[r²SCAN+D4] WO₃ [Pna2₁]: cell volume per atom = 13.2 Å^3/atom; vs measured: WO3 (P21/c): volume 13.22 Å³/atom (diffraction)
[r²SCAN+rVV10] Cs₅Co₂Fe₂O₉ [P1]: formation enthalpy = -1.62 eV/atom
[PBE+U] Mn₅O₈ [R3̄m]: cell volume per atom = 11.2 Å^3/atom; vs measured: Mn5O8 (C2/m): volume 10.42 Å³/atom (diffraction)
[r²SCAN] EuMgH₄ [Cmc2₁]: site magnetic moment (max.) = 6.63 μB, saturation magnetic polarisation Js = 1.16 T, E(lowest non-FM order) − E(FM) = 5 meV per magnetic atom
[r²SCAN] V2CrH6 [Immm]: theoretical density = 4.46 g/cm³, E_hull (compound itself excluded from the hull) = -17 meV per atom, E_coh = 3.19 eV/atom, electronic DOS g(EF) = 0.23 per eV per atom
[HSEsol] NaLiAl2Te4 [I4]: cell volume per atom = 27.9 Å^3/atom
[r²SCAN] VRe₃Ni₂ [P6̄2m]: net magnetization = 0.00 Bohr magnetons per atom
[r²SCAN+rVV10] Rb2SiAs2 [Ibam]: net magnetization = 0.00 Bohr magnetons per atom
[PBE+U] MnFeO₂(OH)₂ [Fdd2] (remark: the magnetic order is undecided): site magnetic moment (max.) = 3.83 μB, saturation magnetic polarisation Js = 0.00 T, E(lowest non-FM order) − E(FM) = -99 meV per magnetic atom
[r²SCAN+rVV10] Cs₂SrI₄ [I4/mmm]: net magnetization = 0.00 Bohr magnetons per atom
[r²SCAN] Sr3Cr2O5 [Immm]: site magnetic moment (max.) = 2.71 μB, saturation magnetic polarisation Js = 0.00 T, E(lowest non-FM order) − E(FM) = -295 meV per magnetic atom
[r²SCAN+rVV10] kaolinite (Al₂Si₂O₅(OH)₄): formation enthalpy = -2.46 eV/atom; vs measured: formation enthalpy -4119 kJ/mol (kaolinite, 298.15 K)
[the RPA on formation and cohesion (on PBEsol's orbitals)] Li₅In [C2/m]: RPA atomization energy per atom = 1.80 eV/atom
[r²SCAN] LaCoSn [P4/nmm]: site magnetic moment (max.) = 1.73 μB, saturation magnetic polarisation Js = 0.00 T, unsigned degree of spin polarisation at EF = 0.0 %
[r²SCAN+rVV10] MnCN₂ [Pnma]: site magnetic moment (max.) = 3.81 μB, saturation magnetic polarisation Js = 0.00 T, E(lowest non-FM order) − E(FM) = -170 meV per magnetic atom
[r²SCAN] CaBe₂N₂ [P4/mbm]: theoretical density = 2.66 g/cm³, E_hull (compound itself excluded from the hull) = 43 meV per atom, E_coh = 5.08 eV/atom
[GGA-PBE] PrPdPtB [P3₂12]: rigidity modulus = 39.1 GPa, Young's modulus = 106 GPa
[r²SCAN+rVV10] CsAu₂P [R3̄m]: net magnetization = 0.00 Bohr magnetons per atom
[r²SCAN] B2 InSb: net magnetization = 0.00 Bohr magnetons per atom
[r²SCAN+rVV10] KOsN₆ [R3̄]: E_coh = 4.58 eV/atom
[r²SCAN+U] Li₃NiF₆ [P1]: theoretical density = 3.39 g/cm³, E_hull (compound itself excluded from the hull) = 12 meV per atom
[r²SCAN+rVV10] Rb₂Te [P6₃/m]: net magnetization = 0.00 Bohr magnetons per atom
[r²SCAN+rVV10] Pd3Cl8 [C2/m]: theoretical density = 3.80 g/cm³, E_coh = 2.79 eV/atom
[GGA-PBE] ZrFe₆Ge₆ [P6/mmm]: theoretical density = 7.95 g/cm³, E_hull (compound itself excluded from the hull) = -28 meV per atom, E_coh = 4.74 eV/atom, electronic DOS g(EF) = 0.51 per eV per atom
[the learned potential PET-MAD, at its own relaxed structure and not DFT's] Sc₄Hf₆Pt₃Si [P6₃/mmc]: volume V after geometry optimisation with a machine-learned force field = 19.78 Å^3/atom, ML-potential energy of formation for structures optimised with the same potential = -0.687 eV/atom, energy relative to competing phases from a machine-learning potential at its own optimized geometries = 145 meV per atom
[r²SCAN+U] Ni₉O₁₀ [P1̄]: cell volume per atom = 9.5 Å^3/atom
[r²SCAN] YbCoH₃ [Pm3̄m]: site magnetic moment (max.) = 1.37 μB, saturation magnetic polarisation Js = 0.00 T, E(lowest non-FM order) − E(FM) = -321 meV per magnetic atom
[HSEsol] Ba3SiTeS4 [I4/mcm]: computed smallest direct gap = 2.81 eV, computed energy gap including spin-orbit interaction = 2.76 eV, theoretical density = 4.51 g/cm³, E_hull (compound itself excluded from the hull) = 71 meV per atom
[r²SCAN] cubic double perovskite Sr₂NiIrO₆: site magnetic moment (max.) = 1.75 μB, saturation magnetic polarisation Js = 0.48 T, E(lowest non-FM order) − E(FM) = 26 meV per magnetic atom
[GGA-PBE] Ag₂Te [P2₁/m]: cell volume per atom = 61.3 Å^3/atom; vs measured: Ag2Te (P21/c): volume 22.58 Å³/atom (295 K, diffraction)
[r²SCAN+U] Na₃CuFe₂O₆ [C2/m]: cell volume per atom = 10.4 Å^3/atom
[GGA-PBE] TlAlF₄ [I4/mcm]: formation enthalpy = -2.97 eV/atom